Calculated properties

compound & symmetry & case & theory & calculated E$_g$^dir [eV] & measured \\
\hline
InGaO$_3$ & R3c & - & HSE06@PBE & 3.041 & InGaO3 (β-Ga2O3 type, C2/m): band gap = 3.3 eV (approximate) \\
rhombohedral lanthanum aluminate & R$\bar{3}$c & - & HSE06@PBE & 6.060 & band gap = 5.6 eV (perovskite) \\
Ba$_2$Sn$_2$Se$_3$S & I4/mmm & at 1 GPa & r2SCAN & 0.466 & - \\
Mo$_2$Se$_3$Te & - & sheet & HSE06 & 1.829 & - \\
anatase (titanium dioxide) & - & +2.4% uniaxial strain along [001] & HSE06 & 4.044 & unstrained TiO2 (anatase, I41/amd): smallest direct gap = 3.5 eV \\
ScCu$_2$InO$_4$ & P$\bar{3}$m1 & +2% biaxial strain in the (0001) plane & HSE06 & 3.003 & - \\
SnSiC$_2$ & P6$_3$mc & - & HSE06@PBE & 3.207 & - \\
Sr$_3$Ti$_2$SnO$_9$ & P4/mmm & -2.4% uniaxial strain along [100] & PBEsol & 2.223 & - \\
8H-silicon carbide & P6$_3$mc & - & HSE06@PBE & 3.907 & SiC (3C, F-43m): smallest direct gap = 5.8 eV (X5v-X1c critical point transition, assigned with band calculation, reflectivity) \\
W$_2$Mo$_2$S$_7$Se & P3m1 & +2% biaxial strain in the (0001) plane & HSE06@PBE & 1.342 & - \\
In2GaAl3P6 & Cm & -2% uniaxial strain along [010] & HSE06@PBE & 2.197 & - \\
Mg2Cd2Se3Te & Cm & +2.4% biaxial strain in the (001) plane, other dimensions held & PBE+D3(BJ) & 1.081 & - \\
lithium niobite (LiNbO$_2$) & - & -0.5% biaxial strain in the (0001) plane & RPBE & 1.690 & - \\
TaSbO5 & I4mm & - & HSEsol & 3.574 & - \\
strontium hafnate (SrHfO$_3$) & Imma & - & PBE0@PBE & 6.589 & SrHfO3 (Pnma): band gap = 6.1 eV (film, spectroscopic ellipsometry) \\
LiGaSSe & - & sheet, on the lattice of InGaSSe & HSE06 & 0.898 & - \\